First-principles data

Formula; Space group; Case; Method; Remark; Result; experiment
trigonal Au₂Ge₂Se₅; P3̄m1; -; PET-OMat-S (machine-learned potential); -; E_form -0.05 eV/atom; -
tetragonal LaRu₂As₂; I4/mmm; -; PBEsol; -; mean density of states in a window of roughly ±0.2 eV centred on EF 0.494 states/eV per atom; -
cubic K₂MoCl₆ (potassium hexachloromolybdate(IV)); Fm3̄m; +0.75% biaxial strain parallel to (111); PET-OMat-S (machine-learned potential); -; volume per atom 28.5 Å3/atom; unstrained K2MoCl6 (Fm-3m): volume = 26.55 Å³/atom (diffraction)
tetragonal Ca₂TeSe; P4mm; P4mm ordering, 50% unlike pairs; HSE06; -; calculated E_gap 2.38 eV; -
tetragonal Ba₂HfPbO₆; P4/mmm; -; LDA; -; electron effective mass 0.21 m_e; -
Cd2SeTe; P4/nmm; started as Pmn21; TPSS; -; mean density of states in a window of roughly ±0.2 eV centred on EF 0.275 states/eV per atom; -
tetragonal HfZrS₄; P4̄m2; -; PBEsol; -; "unit-cell edge length a 4.352 Å; unit cell dimension c 6.304 Å; volumetric mass density 5.534 g cm⁻³; average nearest-neighbour interatomic distance 2.528 Å; shortest Zr nearest-neighbor distance 2.531 Å"; -
Rh (rhodium); -; -; MACE-MPA-0 (machine-learned potential); -; "longitudinal wave speed cL in a polycrystal 6.413 km s⁻¹; transverse acoustic velocity vT in polycrystalline form 3.515 km s⁻¹; θD from the mean sound velocity 482.4 K"; longitudinal speed of sound = 6194 m/s (fcc), transverse speed of sound = 3470 m/s, Debye temperature = 512 K (compiled low-temperature limit)
orthorhombic Al₃P₅N₈; Pmm2; -; rev-vdW-DF2; -; E_form 0.02 eV/atom; -
tetragonal HfZr₃O₈; P4̄m2; -; PW91; -; E_form -3.55 eV/atom; -
Ga3AlN4; Cm; +1% biaxial strain in the (100) plane; PBE; -; "unit-cell edge length a 11.75 Å; lattice constant b 3.228 Å; unit cell dimension c 5.587 Å; volumetric mass density 5.203 g cm⁻³; average nearest-neighbour interatomic distance 1.945 Å; smallest first-neighbour distance of aluminum 1.919 Å"; -
fluorite-type lanthanum dihydride; Fm3̄m; -; AM05; -; "mean density of states in a window of roughly ±0.2 eV centred on EF 0.309 states/eV per atom; average vF 5.205 10⁵ m/s"; -
tetragonal LuScN₂; P4/mmm; -; PBE; -; "volumetric mass density 8.302 g cm⁻³; average nearest-neighbour interatomic distance 2.312 Å; unit-cell edge length a 3.275 Å; unit cell dimension c 4.623 Å; average distance from the Lu site to its 6 nearest neighbors 2.314 Å"; -
Ag3V2SbO6; C2/m; -; PBE+U; -; net magnetization 0.00 Bohr magnetons per atom; -
PbCdS2; I4/mcm; -; MACE-MPA-0 (machine-learned potential); -; E_form -0.43 eV/atom; -
rhombohedral In₂TeSe; R3m; -4.5% biaxial strain parallel to (0001); PET-OMAD-S+D3(BJ) (machine-learned potential); -; volume per atom 28.0 Å3/atom; -
monoclinic Ga₃AlS₆; Cm; -; PBE; -; "volumetric mass density 3.623 g cm⁻³; average nearest-neighbour interatomic distance 2.326 Å; unit-cell edge length a 15.60 Å; lattice constant b 3.657 Å; unit cell dimension c 7.063 Å; ∠(a, c) of the conventional cell 102.9 deg"; -
monoclinic LaAgSTe; P2₁/c; -; PBE0@PBE; -; calculated E_gap 2.13 eV; -
hexagonal GeS (germanium monosulfide); P6̄m2; -; AM05; -; volume per atom 19.5 Å3/atom; GeS (Pnma): volume = 20.48 Å³/atom (diffraction)
high quartz (silica); -; +1.6% biaxial (112̄0) strain at constant perpendicular cell length; PBE; -; electron effective mass 0.51 m_e; SiO2 (amorphous): electron mass = 0.5 m_e (film, tunnelling effective mass, thermally grown thin oxide, Fowler-Nordheim tunnelling)
cubic KTiHf₂O₆; Fm3̄m; -; r2SCAN; -; net magnetization 0.10 Bohr magnetons per atom; -
trigonal LaYSc₂O₆; P3̄m1; +3% biaxial strain parallel to (101̄0); MACE-MPA-0 (machine-learned potential); -; volume per atom 15.0 Å3/atom; -
monoclinic ZrSn₃O₈; P2; -; PBEsol; doubtful; hole effective mass (harmonic mean over directions) 2.522 m_e; -
tetragonal MnCoAl₂; P4/mmm; -; PBEsol; -; "mean density of states in a window of roughly ±0.2 eV centred on EF 0.650 states/eV per atom; average vF 3.075 10⁵ m/s; spin polarisation in the vicinity of the Fermi level -64.31 %; largest on-site spin moment 1.546 μ_B"; -